Computed values

U3ReO12 (Im-3m) by r2SCAN meta-GGA (remark: doubtful: the run may have ended in a false, metastable or unconverged electronic or spin state) -> near-EF spin polarization 28.46 %, max. atomic spin moment ms 0.363 μB
V₈Re (#139) by OFR2 -> electronic density of states near the Fermi level (within about 0.2 eV) 1.346 states/eV per atom
CaSiN₂ (#129) by MGGAC -> calculated energy gap 1.36 eV; vs experiment: CaSiN2 (Pbca): optical gap 4.5 eV (at an unstated temperature, by diffuse reflectance)
Ca₂Ni₃PdGe₂P₂ (#5) by r2SCAN meta-GGA -> avg. NN distance at the Ni site (4 neighbors) 2.325 angstrom
Ag₃CuS₂ (#88), +1.6% biaxial strain in the (001) plane by DFT (PBEsol) -> volume per atom 18.4 Å³/atom; vs experiment: unstrained Ag3CuS2 (I41/amd): volume 18.41 Å³/atom (diffraction)
SrB₆ (#221) by DFT (PBEsol) -> volume per atom 10.4 Å³/atom
Nb3Se2 (I4/mmm), +3% biaxial strain in the (001) plane by rev-vdW-DF2 -> calculated energy gap 0.00 eV
Co₅Cu₃ (#166), +0.75% biaxial strain in the (0001) plane by BEEF-vdW -> magnetic moment per atom 1.02 Bohr magnetons per atom
C₉H₁₀P₂ (#4) by optB88-vdW -> calculated energy gap 3.02 eV
Na₂ZnSnSe₄ (#121), at 1 GPa by revTPSS (remark: doubtful) -> electron effective mass m* 0.43 m_e
1T-SiTe2 (P-3m1) by r²SCAN+D3(BJ) -> electronic density of states near the Fermi level (within about 0.2 eV) 0.417 states/eV per atom, average Fermi velocity 4.991 10⁵ m/s
CdAsP (#24) by r²SCAN+rVV10 -> calculated Eg^dir 1.367 eV
BaTa2O6 (C2/m) by DFT-LDA (remark: doubtful: it includes the strain energy of another functional's geometry) -> E_f -3.27 eV per atom
MgCd₃O₄ (#65), Immm order by DFT-LDA (remark: doubtful: it includes the strain energy of another functional's geometry) -> E_f -1.68 eV per atom
CaPdBN (P4/nmm), +2% biaxial strain in the (110) plane by rMS-RPBEl -> volume per atom 14.2 Å³/atom
GdAu2Mg (Fm-3m) by HSE06 hybrid DFT -> volume per atom 21.2 Å³/atom